Computed values

tetragonal OsGaIn in I4mm, no. 107 | PET-OMat-S (machine-learned potential) | volume: 17 Å³/atom
monoclinic ordered Ba₁.₅Sr₀.₅ZnPSb in Pm, no. 6 | DFT-r2SCAN | formation energy: -1.1 eV/atom
orthorhombic MoPd in Pmma, no. 51 | revTPSS | density of states within about 0.2 eV of the Fermi level: 0.821 states/eV per atom | mean Fermi velocity: 3.728 10⁵ m/s
tetragonal Ti₂PtSi₂ in P4/mbm, no. 127 | DFT-PBEsol | volume: 14 Å³/atom
rhombohedral ordered Ge₀.₃Si₀.₇ in R3m, no. 160 | DFT-PBEsol (remark: doubtful) | mean electronic relative permittivity: 14.36 | long-wavelength refractive index (mean over directions): 3.789
monoclinic KAgCdS₂ in P2/c, no. 13 | DFT-HSE06 | computed smallest direct gap: 3.366 eV; vs measured: KAgCdS2 (alloy, P-3m1): band gap = 1.92 eV (diffuse reflectance)
tetragonal SrGa₃Si in I4mm, no. 107 | DFT-r2SCAN (remark: doubtful: two programs disagree under PBEsol) | volume: 21 Å³/atom
trigonal TiMoS₃Se in P3m1, no. 156, [11-20] axis strained uniaxially by +0.75% | HSE06+D3(BJ) | volume: 18 Å³/atom
orthorhombic SnSi₅ in Imm2, no. 44 | GFN1-xTB (tight binding) | elastic Debye temperature: 418.8 K
MgSc2HfO6 in R-3 | DFT-PBEsol (remark: doubtful) | mean electron effective mass: 2.96 m_e
CsCl-type CaPd | DFT-r2SCAN | volume: 22 Å³/atom
cubic IrPtSi in F-43m, no. 216 | PET-OMAD-S (machine-learned potential) | shear modulus (Hill average): 87.55 GPa | Young's modulus (Hill average): 234.5 GPa | elastic constant C11: 444.2 GPa | elastic constant C12: 142.7 GPa | elastic constant C44: 59.87 GPa | Poisson's ratio (Hill average): 0.339
Na4Br3I in Pm-3m | PBE0 | longitudinal speed of sound in a polycrystal: 3.195 km/s | transverse speed of sound in a polycrystal: 1.828 km/s | elastic Debye temperature: 197.2 K
cubic Co₃Al in Fm-3m, no. 225 | EAM (force field) | volume: 12 Å³/atom
rhombohedral ordered Mg₀.₅Cd₀.₅O in R-3m, no. 166, +1% biaxial strain parallel to (0001) | mBEEF | energy relative to the unstrained cell: 1.792 meV/atom | mean in-plane stress, positive in tension: 2.762 GPa
tetragonal ordered Ba₀.₅Sr₀.₅ZnSi₀.₇₅Ge₀.₂₅ in I4mm, no. 107 | r²SCAN+SOC | formation energy: -0.4 eV/atom
Mg5Se2Te3 in I-4m2 | MACE-MPA-0 (machine-learned potential) | bulk modulus: 41 GPa
rhombohedral CdGaPSe in R3m, no. 160 | DFT-PBEsol | highest zone-centre vibration of the computed cell: 342.0 cm⁻¹
monoclinic Sr₂Li₂HfSe₅ in C2/m, no. 12, -0.5% biaxial strain parallel to (001) | DFT-r2SCAN | volume: 24 Å³/atom
trigonal BiSF in P3m1, no. 156 | HSE06+D3 (remark: doubtful: it relaxed to a cell whose proportions differ from the given one's by over 8%) | computed smallest direct gap: 2.354 eV
YMnPb in P63/mmc, on the lattice of ScMnPb | DFT-HSE06 | net magnetic moment: 1.5 μB/atom
rhombohedral ordered Cd₀.₄Zn₀.₆S₀.₄Te₀.₆ in R3m, no. 160, under an applied pressure of 1.5 GPa | DFT-PBEsol (remark: without LO-TO splitting) | highest zone-center phonon frequency: 321 cm-1
tetragonal NiCoS₂ in P-4m2, no. 115 | DFT (LDA) | net magnetic moment: 0.0 μB/atom
tetragonal strontium disulfide in I4/mcm, no. 140, under an applied pressure of 3 GPa | GLLB-SC | computed band gap: 2.6 eV; vs measured: SrS2 (C2/c): band gap = 2.47 eV (nanostructure, diffuse reflectance)
FePdCu2 in P4mm, +2% uniaxial strain along [100], other dimensions held | WC | density of states within about 0.2 eV of the Fermi level: 0.611 states/eV per atom | mean Fermi velocity: 4.151 10⁵ m/s | spin polarisation near the Fermi level: -47.53 % | largest spin moment on one atom: 2.881 μB
SrAg4Hg in P-6m2 | DFT-r2SCAN | density of states within about 0.4 eV of the Fermi level: 0.355 states/eV per atom | highest zone-centre vibration of the computed cell: 188.4 cm⁻¹
hexagonal disodium peroxide in P6₃/mmc, no. 194 | LC-ωPBE | computed band gap: 9.7 eV
hexagonal Ti₄AlC₂Se in P-6m2, no. 187, cell parameters taken from Ti₄GaC₂Se | DFT-r2SCAN | phonon-limited resistivity at 300 K: 17 μΩ cm
Sr3InO in Pm-3m | PET-OMAD-S (machine-learned potential) | shear modulus (Hill average): 27.73 GPa | Young's modulus (Hill average): 68.44 GPa | elastic constant C11: 69.91 GPa | elastic constant C12: 29.35 GPa | elastic constant C44: 34.20 GPa | Poisson's ratio (Hill average): 0.234
tetragonal YInOSe₂ in P4/nmm, no. 129 | DFT-HSE06 (remark: doubtful) | hole mass (harmonic mean over directions): 0.796 m_e
SrLaBiS in R3m | DFT-HSE06 | formation energy: -1.7 eV/atom
monoclinic KTlS in P2₁/m, no. 11 | PET-OMat-S+D3(BJ) (machine-learned potential) (remark: without LO-TO splitting) | highest zone-center phonon frequency: 209 cm-1